Computed values

crystal & symmetry & case & experiment & functional & electron-phonon coupling constant \\
\hline
Mg$_{3}$B$_{2}$O$_{2}$ & R$\bar{3}$m & spin-orbit: if heavy & - & linear response in r2SCAN & 0.60 \\
Zr2Nb2C3O & R-3m & - & - & linear response in r2SCAN & 0.80 \\
PbCd$_{17}$Ba & R3m & - & - & linear response in r2SCAN & 0.83 \\
VTiC$_{2}$ & R$\bar{3}$m & - & - & linear response in PBEsol & 0.48 \\
RuMg$_{2}$Y$_{2}$ & I4/mmm & - & - & linear response in r2SCAN & 0.23 \\
Zr6N5 & I4/mmm & - & - & linear response in r2SCAN & 1.21 \\
CoScB$_{2}$ & Cmcm & spin-orbit: if heavy & - & linear response in r2SCAN & 0.32 \\
RuB2 & R-3m & spin-orbit: if heavy & RuB2 (Pmmn): electron–phonon coupling constant = 0.45 (polycrystal, by McMillan's formula, McMillan formula) & linear response in r2SCAN & 1.02 \\
TiHf$_{5}$N$_{5}$ & C2/m & - & - & linear response in r2SCAN & 0.67 \\
Sc4ZrP5 & P63/mmc & - & - & linear response in PBEsol & 0.47 \\
Mo$_{2}$TiC$_{2}$ & R$\bar{3}$m & spin-orbit: if heavy & - & linear response in r2SCAN & 0.86 \\
CaZn10In & I41/amd & - & - & linear response in r2SCAN & 0.31 \\
Ni$_{3}$CoP$_{8}$ & R$\bar{3}$ & - & - & linear response in PBEsol & 0.44 \\
Tc$_{5}$W$_{2}$Ge$_{2}$ & I4mm & - & - & linear response in r2SCAN & 0.64 \\
Y$_{7}$CaN$_{8}$ & Fm$\bar{3}$m & spin-orbit: if heavy & - & linear response in r2SCAN & 0.19 \\
Zn$_{5}$MoHf$_{6}$ & Cmmm & - & - & linear response in r2SCAN & 0.35 \\